Calculated properties

tetragonal AgGaS2 ((100) in-plane biaxial strain of -0.8%) was studied in HSE06 hybrid DFT, where its cell volume per atom equals 21.6 A^3/atom. As measured, unstrained AgGaS2 (I-42d) has a volume of 21.15 Å³/atom (diffraction).
Within MACE-MPA-0 (machine-learned potential), hexagonal Sc3SnO2 (#194) is found to have a cell volume per atom of 15.4 A^3/atom.
Within DFT-LDA, rhombohedral SnS2 (#166) (-2.4% uniaxial strain parallel to [1-100]) is found to have a cell volume per atom of 22.1 A^3/atom.
Within r2SCAN meta-GGA, cubic LiYNiSn (#216) is found to have a cell volume per atom of 17.4 A^3/atom.
Within DFT-LDA, L12 Pd3Sn (#221) ((001) in-plane biaxial strain of -3%) is found to have a cell volume per atom of 14.9 A^3/atom. When unstrained Pd3Sn (Pm-3m) is measured, the volume is 15.61 Å³/atom (diffraction).
tetragonal La2Pd2Tl (#127) was studied in DFT (PBEsol), where its cell volume per atom equals 24.1 A^3/atom.
tetragonal Ti2WHf3 (#123) was studied in HSE06 hybrid DFT, where its cell volume per atom equals 19.7 A^3/atom.
Within rev-vdW-DF2, monoclinic Ga4TeS3 (#6) is found to have a cell volume per atom of 24.3 A^3/atom.
monoclinic Cd2Hg2SeTe3 (#8) was studied in r2SCAN meta-GGA, where its cell volume per atom equals 33.9 A^3/atom.
Within r2SCAN+D3(BJ), C4H6O4 (P21/c) is found to have a cell volume per atom of 9.1 A^3/atom. When it is measured, the volume is 8.67 Å³/atom (180 K, diffraction).
rhombohedral LaFeO3 (#167) was studied in r2SCAN meta-GGA (remark: doubtful), where its cell volume per atom equals 12.2 A^3/atom. Experimentally, LaFeO3 (Pnma) has a volume of 12.10 Å³/atom (50 K, diffraction).
trigonal V2Re7 (#164) ((0001) in-plane biaxial strain of -0.8%) was studied in HSE06 hybrid DFT, where its cell volume per atom equals 14.1 A^3/atom.
Within PET-OMat-S (machine-learned potential), rhombohedral CdBe3S3Te (#160) is found to have a cell volume per atom of 19.1 A^3/atom.
Within MS0, hexagonal ZrO is found to have a cell volume per atom of 12.9 A^3/atom. Experimentally, ZrO (Fm-3m) has a volume of 12.33 Å³/atom (diffraction).
Within DFT (PBEsol), orthorhombic Mn2SnPb3 (#42) ((001) in-plane biaxial strain of -1.2%) is found to have a cell volume per atom of 21.2 A^3/atom.
orthorhombic Sc2PSe (#59) ((001) in-plane biaxial strain of +1.5%) was studied in HSE06 hybrid DFT, where its cell volume per atom equals 19.8 A^3/atom.